fcc elemental iron / DFT-PBE / a: 3.479 Å / D_calc: 8.809 g/cc / average nearest-neighbor distance: 2.460 Å / shortest interatomic distance: 2.460 Å [observed: a = 3.647 Å (γ (fcc), above 912 °C), density = 7.65 g/cm³ (γ, fcc, high-temperature phase)]
Bi3Sb3Se4Te5 in Cm, no. 8, 2D form, 2 layers thick / PBE+D3(BJ) / average nearest-neighbor distance: 2.958 Å / thickness between the outermost atoms: 17.18 Å / average layer-to-layer distance: 9.901 Å
WSSe in P-3m1, no. 164, 2D form, 3 layers thick / optB88-vdW / computed band gap: 0.9 eV [observed: WSSe (P3m1): optical gap = 1.89 eV (film, 1 layer, 4 K, reflectance contrast and photoluminescence)]
Al2InGa3Sb6(10-10) surface in P31m, no. 157, 13.1 Å thick / DFT-HSE06 / computed direct gap Eg,dir: 1.548 eV
NaAgSc2Te2Se2 in P4/mmm / DFT (LDA) / DOS near EF (about ±0.4 eV): 0.282 states/eV per atom / mixing energy relative to NaAgSc2Te4 and NaAgSc2Se4 in the P4/mmm structure: 26.67 meV/atom
magnesium diselenite in Pbcn, no. 60, sulfur at the selenium position, 1 out of 8 / DFT (LDA) (remark: doubtful: it includes the strain energy of another functional's geometry) / substitution energy E_sub: -1.4 eV
cubic aluminium antimonide(110) surface, 8.8 Å thick / HSE06@PBE / computed band gap: 1.4 eV [observed: bulk AlSb (F-43m): band gap = 1.6 eV]
NbSeTe in P63mc / PBE+D3(BJ) / a: 3.511 Å / c-axis length: 13.10 Å / D_calc: 7.110 g/cc / average nearest-neighbor distance: 2.654 Å / average layer-to-layer distance: 6.551 Å